Computed values

At the r2SCAN+U level, Sm<sub>4</sub>Ni<sub>4</sub>O<sub>11</sub> (samarium nickel oxide) (P-1) (remark: 4f moments left out) shows a net spin moment of 0.21 μB per atom.
According to r²SCAN, Sc<sub>4</sub>N<sub>2</sub>S<sub>3</sub> (C2/m) has a static ε<sub>r</sub> of 17.6.
Experimentally, Ag2CrO4 (Pnma) has a formation enthalpy of -731.5 kJ/mol, or -1.083 eV/atom (298 K, Barin's thermochemical tables). At the GGA-PBE level, Ag2CrO4 (Fddd) shows a formation energy of -1.07 eV per atom.
At the r²SCAN level, Sc<sub>2</sub>IrC<sub>2</sub> (scandium iridium carbide) (I4/mmm) shows a cell volume per atom of 13.4 Å³/atom.
At the r2SCAN+U+rVV10 level, V<sub>2</sub>OBr<sub>2</sub> (I4/mmm) shows a net spin moment of 0.00 μB per atom.
According to G0W0 with the Bethe-Salpeter equation (from r2SCAN), CaO<sub>2</sub> (calcium oxide) (Pa-3) (remark: estimated for the indirect exciton, with the direct one at 4.50 eV) has a calculated G0W0+BSE optical gap of 4.39 eV.
According to r²SCAN, NaCaVF<sub>5</sub> (sodium calcium vanadium fluoride) (C2/m) has a crystal density of 3.13 g/cm³, a formation energy ΔE<sub>cp</sub> relative to the most competing phases of 34 meV per atom and a cohesion energy of 4.98 eV per atom.
At the the RPA on the volume (on PBEsol's orbitals) level, KLi<sub>2</sub>Br<sub>3</sub> (potassium lithium bromide) (P-4m2) shows a V<sub>RPA</sub> of 26.43 Å³/atom.
According to r2SCAN+rVV10, YAgZnAs2 (P3m1) has a net spin moment of 0.00 μB per atom.
At the GGA-PBEsol level, Sr<sub>2</sub>AuH<sub>6</sub> (strontium gold hydride) (I4/mmm) shows a formation energy of -0.46 eV per atom.
At the r2SCAN0 level, Ra<sub>2</sub>MgCl<sub>6</sub> (radium magnesium chloride) (Fm-3m) shows a calculated direct gap E<sub>g</sub>^dir of 7.01 eV, a crystal density of 4.81 g/cm³ and a formation energy ΔE<sub>cp</sub> relative to the most competing phases of 25 meV per atom.
According to r2SCAN+rVV10, Na<sub>2</sub>TiBr<sub>6</sub> (sodium titanium bromide) (R-3) has a net spin moment of 0.00 μB per atom.
According to r2SCAN+U, VCrBO7 (P1) (spin-unpolarized) has a cell volume per atom of 14.0 Å³/atom.
At the r²SCAN level, Y<sub>4</sub>Ga<sub>3</sub> intermetallic (P4/mmm) shows a formation energy of -0.57 eV per atom.
At the r²SCAN level, LuZr<sub>2</sub>N<sub>2</sub> (lutetium zirconium nitride) (P-3m1) shows a maximum magnetic moment on an individual atom of 0.09 μB, a spontaneous magnetization of 0.09 T, an abs(P(E<sub>F</sub>)) of 7 % and an energy of the lowest non-ferromagnetic order relative to the ferromagnetic state of 2 meV per magnetic atom.
At the PBEsol+DMFT at 600 K level, Ca<sub>2</sub>MgMn<sub>2</sub>As<sub>2</sub>O<sub>2</sub> (I4/mmm) (double counting: following, kelvin: 600) shows a relative spectral weight of the magnetic ions at the poorer edge of that gap of 26 %.